Calculated properties

| Formula | Space group | System | Theory | Remark | Result | measured |
|---|---|---|---|---|---|---|
| ZnKCsSiTe₄ | I222 | - | N12 | - | effective mass of electrons 0.41 m₀ | - |
| K3AlGa2Sb3H3 | Cm | - | DFT (PBEsol) | doubtful | static k value 11 | - |
| Ni₄PtMn | Cmmm | +1.5% strain applied along the [100] axis | SevenNet-l3i5 (machine-learned potential) | - | volume 12 Å3/atom | - |
| InB4N5 | Imm2 | at 4.5 GPa | r2SCAN meta-GGA | - | min. optical phonon freq. at Γ (imag. as negative) 161.5 cm^-1; mean κ_lat (T = 300 K) 66.57 W m⁻¹ K⁻¹; isotopically pure lattice thermal conductivity κ_pure at 300 K, averaged over x, y and z 70.60 W m⁻¹ K⁻¹ | - |
| Ge2Si3C3 | P3m1 | +3% shear strain between [11-20] and [1-100] | DFT-LDA | - | DOS near E_F (about ±0.2 eV) 0.241 states/eV per atom; energy relative to the unstrained structure 4.501 meV per atom; shearing stress 3.584 GPa | - |
| Cd₄BeMgSe₂Te₄ | C2 | +2% strain applied along the [010] axis | optB88-vdW | - | computed smallest direct gap 0.793 eV | - |
| β-SrGeP₂O₈ | - | +1% axial strain along [010] at fixed cross-section | DFT (PBEsol) | - | energy relative to the unstrained structure 0.991 meV per atom; longitudinal stress in uniaxial tension (+) or compression (−) 2.577 GPa | - |
| BaKSb | F4̄3m | - | PBEsol+D3(BJ) | - | volume 43 Å3/atom | - |
| BeLiP | P4/nmm | -0.75% strain applied along the [001] axis | DFT (PBEsol) | - | harmonic mean of the directional hole effective masses 0.353 m₀; energy relative to the unstrained structure 0.323 meV per atom; longitudinal stress in uniaxial tension (+) or compression (−) -0.850 GPa | - |
| Mg₃SnSeTe₃ | Pmm2 | - | AM05 | - | volume 35 Å3/atom | - |
| GaTi₂ | P6̄2m | - | DFT (PBEsol) | - | volume 16 Å3/atom | GaTi2 (P63/mmc): volume = 16.15 Å³/atom (diffraction) |
| Ti4IrAg | P4/mmm | - | MS0 | - | volume 16 Å3/atom | - |